Calculated properties

formula	symmetry	case	functional	mean atomic volume [Å^3/atom]	lab value
Lu12Co5Pd2	Imm2	-	r2SCAN meta-GGA	22	-
C14 TaMn₂	-	NSP calculation	r2SCAN meta-GGA	13	TaMn2 (P63/mmc): volume 13.26 Å³/atom (diffraction)
CaPd₂AuBi	No. 129	-	r2SCAN meta-GGA	22	-
HfV₂S₄	No. 18	-	r2SCAN meta-GGA	18	-